Simulation summary

tetragonal PSU (P4/nmm) / PBEsol / net spin moment: 0.67 μB/atom; vs measured: saturation moment per atom = 0.3467 μB (5 K, spontaneous moment from easy-axis magnetisation)
monoclinic SeTe3TiZr (Pm) / rev-vdW-DF2 / volume: 27.0 Å³/atom
tetragonal CoFeSi2Y (I-4m2) / r2SCAN / mean density of states in a window of roughly ±0.4 eV centred on E_F: 0.491 states/eV per atom
tetragonal Ga2NdSb (P4/mmm) / SevenNet-l3i5 (machine-learned potential) / volume: 23.8 Å³/atom
Mo2Pd3Au3 (Pmmm), 1 + 1 superlattice / EAM (force field) / Hill-averaged shear modulus G_H: 31.96 GPa / VRH Young's modulus: 89.67 GPa / Poisson's ratio from the Hill-averaged bulk and shear moduli: 0.403 / polycrystalline longitudinal sound velocity: 3.754 km s⁻¹ / polycrystalline transverse sound velocity: 1.513 km s⁻¹ / θ_D^el: 200.8 K
orthorhombic ordered YSn0.5Ge0.5 (Amm2), 1:1 superlattice / HSE06 / heat of formation: -0.91 eV/atom
orthorhombic Cd4HgMgSe4Te2 (Pmm2), 1:1 superlattice / MS2 / conduction-band effective mass: 0.08 m0
tetragonal AuBaP (I-4m2) / PBEsol / heat of formation: -0.87 eV/atom
tetragonal CoIrNb2Si2 (P-4m2), 1:1 superlattice / r2SCAN / K_0: 212 GPa
orthorhombic Al3NiRu (Cmmm), 1:1 superlattice / HSE03 / mean density of states in a window of roughly ±0.4 eV centred on E_F: 0.356 states/eV per atom
monoclinic Cu6InTi (P21/m), 2:2 superlattice / HISS / theoretical band gap: 0.00 eV
trigonal LiS2Sc (P3m1) / revM11 / theoretical band gap: 7.52 eV